DFT results

We ran PBE on infinite-layer FeO₂Sr (non-spin-polarized) and found that its lattice parameter a is 3.769 Å, its unit-cell edge length c is 3.678 Å, its mass per unit volume is 5.576 g/cm³ and its mean nearest-neighbor separation is 2.072 Å. As measured, FeO2Sr (P4/mmm) has a = 3.991, c = 3.475 Å (diffraction).